Calculated properties

formula & symmetry & system & measured & method & remark & volume [A^3/atom] \\
\hline
ordered Ta$_{0.875}$Nb$_{0.125}$C & C2/m & (001) plane strained biaxially by -1% & - & DFT-PBE & - & 11.1 \\
θ-aluminum oxide & - & - & volume = 9.37 Å³/atom (diffraction) & DFT-PBEsol & - & 9.4 \\
lanthanum yttrium oxide (LaYO$_{3}$) & P3m1 & - & - & revPBE & - & 15.5 \\
perovskite-type Mn4C & - & ε_biax = -1% in the (111) plane & - & DFT-PBE & doubtful & 10.6 \\
Cd2SSe & I212121 & -1% biaxial strain in the (001) plane & - & DFT-r2SCAN & - & 27.0 \\
V2O5 & I4/mmm & at 1.5 GPa & V2O5 (Pmmn) at ambient pressure: volume = 12.65 Å³/atom (diffraction) & PET-MAD-S 1.6 (machine-learned potential) & - & 15.0 \\
anatase (titania) & - & - & volume = 11.17 Å³/atom (diffraction) & RPBE & - & 12.0 \\
ordered Sr$_{0.5}$Ca$_{0.5}$CuO$_{2}$ & I4/mmm & (001) plane strained biaxially by -0.5% & - & CHGNet 0.3.0 (machine-learned potential) & - & 12.7 \\
TaWRu2 & Pmmm & at 10 GPa & - & DFT-PBEsol & - & 14.6 \\
CGe$_{7}$ & P3m1 & (0001) plane strained biaxially by -1.6% & - & PET-MAD-S 1.6 (machine-learned potential) & - & 19.6 \\
Pb2Sn4S3Se3 & Pm & - & - & DFT-PBE & - & 27.3 \\
Ti2NbCo9 & Cmmm & +1.2% uniaxial strain along [100] & - & DFT-PBEsol & - & 11.2 \\
CHgRu$_{3}$ & Pm$\bar{3}$m & under uniaxial strain of -2% in the [110] direction & - & PET-OMat-S (machine-learned potential) & - & 13.7 \\
STO (SrTiO$_{3}$) & R3m & - & SrTiO3 (Pm-3m): volume = 11.91 Å³/atom (diffraction) & MACE-MPA-0+D3(BJ) (machine-learned potential) & - & 12.1 \\
Cu$_{10}$KY & P6/mmm & - & - & DFT-PBEsol & - & 14.7 \\
tantalum metal (Ta) & Im$\bar{3}$m & - & volume = 18.06 Å³/atom (diffraction) & DFT-PBEsol & - & 17.7 \\
strontium chloride (SrCl$_{2}$) & P4$_{2}$/mnm & - & SrCl2 (Fm-3m): volume = 28.23 Å³/atom (diffraction) & DFT-PBE & - & 34.3 \\
barium manganese arsenide (BaMn$_{2}$As$_{2}$) & I4/mmm & - & - & DFT-PBE & not the ground state & 20.5 \\
NaCl-type cesium chloride & - & - & volume = 43.24 Å³/atom (diffraction) & DFT (LDA) & - & 38.2 \\
La$_{4}$O$_{3}$S$_{3}$ & P2/m & under 1.5 GPa pressure & - & PET-MAD-S 1.6 (machine-learned potential) & - & 21.3 \\
B$_{2}$In$_{2}$Ir$_{5}$Mn & P4/mbm & - & - & DFT-PBE & - & 13.9 \\
Sn2Ga2Te5 & P-3m1 & - & - & rVV10 & - & 30.9 \\
MoN$_{4}$NbTi$_{2}$ & P3m1 & under uniaxial strain of +1% in the [1$\bar{1}$00] direction & - & DFT-PBE & - & 10.2 \\
SrSiSb2 & P3m1 & - & - & DFT-PBEsol & - & 32.9 \\
Ag$_{2}$BaTe$_{4}$Zr & Cmm2 & under uniaxial strain of +0.5% in the [010] direction & - & DFT-PBE & - & 35.7 \\
TaNbC & P3m1 & - & - & DFT-PBEsol & - & 13.7 \\
β-silicon nitride & P6$_{3}$/m & under uniaxial strain of +2% in the [0001] direction & unstrained Si3N4 (P63/m): volume = 10.39 Å³/atom (150 K, diffraction) & DFT-r2SCAN & - & 10.5 \\
InAlPAs & P3m1 & - & - & DFT-PBEsol & - & 24.0 \\
Ir$_{2}$PtSi$_{4}$Ti & Pm & under uniaxial strain of -3% in the [001] direction & - & DFT-PBEsol & - & 14.7 \\
Al$_{2}$NP & P3m1 & - & - & DFT-PBEsol & - & 14.9 \\
ordered TaGe$_{0.5}$Si$_{1.5}$ & Amm2 & - & - & SevenNet-0 (machine-learned potential) & - & 15.5 \\
half-Heusler NiSbY & - & - & volume = 20.96 Å³/atom (diffraction) & DFT-PBEsol & - & 20.6 \\